Compound	Space group	measured	Functional	Atomic volume [A^3/atom]
Th5Pb2O11F2	Imm2	-	DFT (r2SCAN)	16.2
Pt2SmSi2	I4/mmm	-	DFT (PBE)	17.7
BaTiO3	P41	BaTiO3 (R3m): volume 12.84 Å³/atom (diffraction)	DFT (r2SCAN)	13.0
lead difluoride	P4/nmm	PbF2 (Fm-3m): volume 18.02 Å³/atom (diffraction)	vdW-DF-cx	15.6
HBr3	P21	-	r2SCAN+rVV10	26.6
InPd2Hf2	P4/mbm	-	DFT (PBE)	19.4
MoLiCl4	P2/c	-	r2SCAN+rVV10	21.5
Na5LiSi2O7	P1	-	DFT (r2SCAN)	12.4
YO2H2I	P21/m	-	r2SCAN+rVV10	14.2
Mn4N3	P4/mmm	-	DFT (r2SCAN)	10.2
MgLa3	Pm-3m	-	DFT (r2SCAN)	33.9
thallium cadmium fluoride	Pm-3m	-	HSEsol	16.8